Calculated properties

Calculations on spessartine (Mn3Al2Si3O12) with optB88-vdW yield a lattice constant a of 11.682 Å. In the lab, it shows a = 11.63 Å (body-centred cubic). With HSE06, we obtain for monoclinic CuF2 in P21/c a lattice constant a of 3.374 Å, a lattice constant b of 4.572 Å, a lattice constant c of 5.334 Å and a cell angle β of 120.39 degrees. When it is measured, a = 3.294, b = 4.568, c = 5.358 Å (4.2 K, neutron powder diffraction, on the paper's own axes). Calculations on ceria (CeO2) in #225 with PBEsol yield a lattice constant a of 5.401 Å. In the lab, CeO2 (Fm-3m) shows a = 5.409 Å (polycrystal, Powder X-ray diffraction). With AM05, we obtain for barringerite (diiron phosphide) a lattice constant a of 5.641 Å and a lattice constant c of 3.421 Å. As measured, Fe2P (P-62m) has a = 5.868, c = 3.457 Å (powder X-ray diffraction). With r²SCANh, we obtain for OsSe2 in Pa-3 a lattice constant a of 5.954 Å. As measured, it has a = 5.946 Å (pyrite type, X-ray diffraction). Calculations on spinel CuRh2S4 with PBE yield a lattice constant a of 9.865 Å. In experiments on CuRh2S4 (Fd-3m), a = 9.72 Å (spinel). Calculations on TmZn in Pm-3m with LDA yield a lattice constant a of 3.407 Å. When TmZn (Pm-3m) is measured, a = 3.514 Å (diffraction). With B3LYP, we obtain for hexagonal CeCo3B2 in #191 a lattice constant a of 5.250 Å and a lattice constant c of 2.937 Å. Experimentally, CeCo3B2 (P6/mmm) has a = 5.061, c = 3.038 Å (diffraction). Calculations on BaMnF4 in Cmc21 with B3LYP yield a lattice constant a of 4.250 Å, a lattice constant b of 15.441 Å and a lattice constant c of 6.073 Å. Experiment gives BaMnF4 (Cmc21) a = 4.22, b = 15.1, c = 6 Å (255 K, diffraction, on the paper's own axes). Calculations on monoclinic hydrogen trititanate (Ti3O5(OH)2) in #12 with optB86b-vdW yield a lattice constant a of 15.936 Å, a lattice constant b of 3.738 Å, a lattice constant c of 9.447 Å and a cell angle β of 98.57 degrees. With PBEsol, we obtain for monoclinic bismuth iron molybdate a lattice constant a of 16.843 Å, a lattice constant b of 11.582 Å, a lattice constant c of 5.268 Å and a cell angle β of 107.83 degrees. With RPBE, we obtain for rutile lead dioxide a lattice constant a of 5.159 Å and a lattice constant c of 3.450 Å. When it is measured, a = 4.946, c = 3.379 Å (rutile).